* L10 FePt, +3% uniaxial deformation along [100]: optB88-vdW DOS within ~0.2 eV of EF 0.729 states/eV per atom, Fermi velocity averaged over the Fermi surface 4.577 10⁵ m/s, spin polarization near the Fermi level -45.83 %, highest spin magnetic moment among all atomic sites 2.912 Bohr magnetons, longitudinal stress in uniaxial tension (+) or compression (−) 7.184 GPa [measured: FePt (P4/mmm): ordered moment 2.8 μB (for Fe, by neutron diffraction, on a bulk sample)]